r2SCAN+rVV10 run on rhombohedral Ge2Bi2S2Te3 in R3m, rhombohedral finished: energy of formation = -0.17 eV per atom
mBEEF run on monoclinic BaMoO4 (barium molybdenum oxide) in P21/m, monoclinic finished: energy of formation = -2.82 eV per atom [measured: BaMoO4 (scheelite, tetragonal, I41/a): formation enthalpy = -1548 kJ/mol (powder, 298.15 K, solution calorimetry)]
GGA-PBEsol run on tetragonal Ti2VAg intermetallic in P42/mmc, tetragonal finished: energy of formation = 0.06 eV per atom
LDA run on rhombohedral SrYAlGa3 intermetallic in R3m, rhombohedral finished: energy of formation = -0.50 eV per atom
HSE06 run on orthorhombic ZrTa2Ge2Si4 in C222, orthorhombic (remark: doubtful: it includes the strain energy of another functional's geometry) finished: energy of formation = -0.49 eV per atom
r2SCAN+rVV10 run on cubic Pd2LiSn intermetallic in Fm-3m, cubic finished: energy of formation = -0.65 eV per atom
HSE06 run on Sb3Al2AsN2P2 in Cm (remark: doubtful: it includes the strain energy of another functional's geometry) finished: energy of formation = -0.01 eV per atom
HSE06 run on tetragonal Ba2SeH2 in I4/mmm, tetragonal finished: energy of formation = -1.22 eV per atom
GGA-PBEsol run on Ag2Ni3Zn in P4/mmm finished: energy of formation = 0.09 eV per atom
GGA-PBEsol run on rhombohedral Sc2RhZn3 intermetallic in R-3m, rhombohedral finished: energy of formation = -0.53 eV per atom
HSE06 run on tetragonal Na2UO4 (sodium uranium oxide) in I4/mmm, tetragonal finished: energy of formation = -2.70 eV per atom [measured: Na2UO4 (α, Pbam): formation enthalpy = -1892.4 kJ/mol (298.15 K, solution calorimetry)]
r²SCAN run on trigonal Cd2HgZn3Se6 (cadmium mercury zinc selenide) in P3m1, trigonal finished: energy of formation = -0.69 eV per atom